Computed values

At the r2SCAN+rVV10 level, Li3Ti5Co3Ni2Ge5 (C2) shows an average volume per atom of 12.9 A^3/atom.

According to r2SCAN, Zr₂AsSe (#123) has an average volume per atom of 20.4 A^3/atom.

At the r2SCAN+U level, MnV₂F₆ (#12) shows an average volume per atom of 13.0 A^3/atom.

At the r2SCAN level, CaCo2Zn2 (I4/mmm) shows an average volume per atom of 16.6 A^3/atom.

At the r2SCAN+D4 level, CdI2-type TiTe₂ shows an average volume per atom of 27.7 A^3/atom. Experiment gives it a volume of 26.76 Å³/atom (diffraction).

According to r2SCAN+D4, Y₂Hg₉Ge₄F₂₄ (#2) has an average volume per atom of 16.1 A^3/atom.

According to r2SCAN, Mg₂ZnSb₂ (#156) has an average volume per atom of 24.6 A^3/atom.

According to r2SCAN, NASICON-type MnTi₄(PO₄)₆ has an average volume per atom of 12.7 A^3/atom.

At the r2SCAN+U+rVV10 level, BaNiO₂ (#63) shows an average volume per atom of 15.4 A^3/atom. Experimentally, it has a volume of 15.58 Å³/atom (diffraction).

According to r2SCAN, MgGa₂O₄ (#198) has an average volume per atom of 10.2 A^3/atom.

According to r2SCAN, Zn₂Pt₂SnO₈ (#2) (non-spin-polarized) has an average volume per atom of 12.0 A^3/atom.

At the r2SCAN+rVV10 level, SnTe (#186) shows an average volume per atom of 40.1 A^3/atom. Experiment gives SnTe (Fm-3m) a volume of 31.11 Å³/atom (diffraction).

According to r2SCAN, Li₃Rh (#194) has an average volume per atom of 15.1 A^3/atom.

According to r2SCAN, Ti6Sn7O26 (P21) has an average volume per atom of 11.3 A^3/atom.

At the r2SCANh level, Li5BaYCdBi2Sb2 (P3m1) shows an average volume per atom of 25.1 A^3/atom.

At the r2SCAN level, MgZn₂P₂ (#164) shows an average volume per atom of 17.3 A^3/atom.

According to r2SCAN, RbAgAu4 (Cmmm) has an average volume per atom of 22.1 A^3/atom.

At the r2SCAN level, Sc7Zn2B10 (Cmmm) shows an average volume per atom of 11.8 A^3/atom.

At the r2SCAN level, Ta5W8Cu (P4/mmm) shows an average volume per atom of 16.3 A^3/atom.

According to r2SCAN+rVV10, Lu4Pt3N4 (P-43m) has an average volume per atom of 15.4 A^3/atom.

At the r2SCAN level, Sc₃SeS₂ (#164) shows an average volume per atom of 18.5 A^3/atom.

At the B3LYP level, CaGe₃Se₄ (#160) shows an average volume per atom of 28.1 A^3/atom.

According to HSE06, La2BeGeO6 (Fm-3m) has an average volume per atom of 10.6 A^3/atom.

At the r2SCAN+rVV10 level, Ba3Bi2O (Pbam) shows an average volume per atom of 35.1 A^3/atom.

According to PBEsol, coesite (SiO₂) (#15) has an average volume per atom of 11.6 A^3/atom. In the lab, it shows a volume of 11.38 Å³/atom (diffraction).

According to r2SCAN, β-LiGaO₂ has an average volume per atom of 10.7 A^3/atom. Experimentally, it has a volume of 10.75 Å³/atom (diffraction).

At the r2SCAN+rVV10 level, RbCuSe (P-6m2) shows an average volume per atom of 25.5 A^3/atom.

At the HSE06 level, Sr₃La₂O₆ (#12) shows an average volume per atom of 18.7 A^3/atom.

According to r2SCAN+rVV10, YTe₂ (#129) has an average volume per atom of 28.9 A^3/atom.

At the r2SCANh level, ZnTiMoO₆ (#113) shows an average volume per atom of 10.7 A^3/atom.

At the r2SCAN+rVV10 level, CH₂O₂F₂·HF (#2) shows an average volume per atom of 8.9 A^3/atom.

According to LDA, ErMgHg2 (Fm-3m) has an average volume per atom of 20.8 A^3/atom.